Calculated properties

formula	space group	case	method	remark	top optical phonon [cm-1]	measured
CoPtAl2 intermetallic	P4/mmm	-	SevenNet-0 (machine-learned potential)	without LO-TO splitting	347	-
lead calcium titanium oxide PbCaTi2O6	R3m	-	MACE-MPA-0 (machine-learned potential)	without LO-TO splitting	811	-
anti-Ruddlesden-Popper Sr4Sb2O	I4/mmm	-	RPBE	without LO-TO splitting	281	-
epsilon-CoSi	-	-	AM05	without LO-TO splitting	455	highest zone-centre phonon = 420 cm⁻¹ (single crystal, infrared reflectivity)
ZrTi3Si4	Pm	-	PET-OMat-S (machine-learned potential)	without LO-TO splitting	427	-
lanthanum boride LaB6	Pm-3m	-	r2SCAN	without LO-TO splitting	1257	highest zone-centre phonon = 1258 cm⁻¹ (single crystal, A1g mode, highest of the Raman-active modes, Raman scattering)
calcite-type ScBO3	R-3c	at p = 3 GPa	PBE	without LO-TO splitting	1205	-
nickel antimonide NiSb2	Pnnm	under biaxial strain of -1.6% in the (010) plane	r2SCAN	without LO-TO splitting	246	-
scandium lead niobium oxide ScPb2NbO6	P4/mmm	-	PBEsol	without LO-TO splitting	744	-
LaTe3	-	sheet	PBEsol	without LO-TO splitting	188	-
potassium scandium titanium oxide KScTi2O6	Amm2	-	MACE-MPA-0 (machine-learned potential)	without LO-TO splitting	789	-
Cd2SeTe	P3m1	+3% biaxial strain in the (0001) plane	PBEsol	without LO-TO splitting	172	-
sodium copper sulfide NaCuS	P4/nmm	biaxially strained by +3% in the (001) plane, cell otherwise fixed	PBEsol	without LO-TO splitting	252	-
zincblende InN	-	under biaxial strain of -2.4% in the (001) plane	PBE+D3(BJ)	without LO-TO splitting	478	InN (F-43m): highest zone-centre phonon = 457 cm⁻¹ (film, Raman scattering)
hcp Sn	P6_3/mmc	at p = 4.5 GPa	GFN1-xTB (tight binding)	without LO-TO splitting	245	Sn (β-Sn, I41/amd): highest zone-centre phonon = 126.6 cm⁻¹ (Γ5 mode, zero-pressure value of fit to pressure data, Raman spectroscopy)
alpha-BeSO4	-	-	MACE-MPA-0 (machine-learned potential)	without LO-TO splitting	1066	-